Computed values

With DFT (PBE), we obtain for PrNi2Sb2 in I4/mmm (remark: not the ground state) an E_form of -0.6 eV per atom.
With PBE+D3(BJ), we obtain for In4Te2SeS in I-4m2 a N(E) within ~0.2 eV of EF of 0.420 states/eV per atom.
Calculations on SrCaTe2 in P4/mmm with DFT (r2SCAN) yield a calculated smallest direct gap of 2.068 eV.
With DFT (r2SCAN), we obtain for Cu2HgSiTe4 in Aem2 a harmonic average of the effective mass of holes over crystal directions of 0.147 mₑ and an energy relative to the ordered I-42m structure of 23.76 meV per atom.
With DFT (r2SCAN), we obtain for Cu5NiSn2 in Pmm2 (-1.2% uniaxial strain along [001]) a longest Cu–neighbour distance in the first coordination sphere of 2.915 angstrom and an average transverse strain of 0.428 %.
Calculations on ZnMn2Se4 in Fd-3m with DFT (PBEsol) yield a unit-cell parameter a of 10.46 angstrom, a density of 5.707 g/cm³, a mean nearest-neighbour (NN) spacing of 2.455 angstrom, a d_min(Mn–first shell) of 2.523 angstrom and a longest Mn–neighbour distance in the first coordination sphere of 2.523 angstrom. When ZnMn2Se4 (Fd-3m) is measured, a = 10.9 Å (spinel).
With HSE06@PBE, we obtain for K3ZnH5 in I4/mcm (+0.75% equibiaxial strain in (001)) a calculated smallest direct gap of 4.849 eV.
With DFT (PBEsol), we obtain for ScIn2AlO6 in R3 an elastic stiffness constant C13 of 116.5 GPa, an elastic stiffness constant C33 of 250.9 GPa, an elastic stiffness constant C44 of 74.61 GPa, a Voigt-Reuss-Hill Poisson ratio ν_VRH of 0.317, a longitudinal sound velocity vl (polycrystalline) of 7.015 km s⁻¹ and a S-wave velocity of the polycrystalline material of 3.634 km s⁻¹.
Calculations on ZrTiO4 in I-4m2 (-0.8% equibiaxial strain in (001)) with hybrid DFT (HSE06) yield a calculated electronic band gap of 3.7 eV. In the lab, unstrained ZrTiO4 (alloy, Pbcn) shows a band gap of 3.65 eV (diffuse reflectance at room temperature).
With PET-OMAD-S (machine-learned potential), we obtain for W4Mo in R-3m (-1% biaxial strain in the (0001) plane) an energy relative to the unstrained structure of 4.361 meV per atom and an average in-plane normal stress (+ tensile, − compressive) of -4.503 GPa.
With rev-vdW-DF2, we obtain for WTaSe3Te in P3m1 (+1.2% biaxial strain in the (0001) plane) an atomic volume of 23 Å³ per atom.
Calculations on RuNiAl2 in Cmmm (P4/mmm ordering, 67% unlike pairs) with PW91 yield a N(E) within ~0.4 eV of EF of 0.276 states/eV per atom and an energy relative to the ordered Cmmm structure of -10.78 meV per atom.
Calculations on SnSi3O8 in Pmmm with BLYP (remark: doubtful: it includes the strain energy of another functional's geometry) yield an E_form of -2.1 eV per atom.
With PBE+U, we obtain for K4Cu3NiF12 in Im-3m an atomic volume of 14 Å³ per atom.
Calculations on a nanosheet of In6Se5S with SCAN (remark: doubtful) yield an IP of 6.2 eV.
Calculations on HfZr2TaTe8 in P2/m with optB88-vdW yield a N(E) within ~0.4 eV of EF of 0.420 states/eV per atom.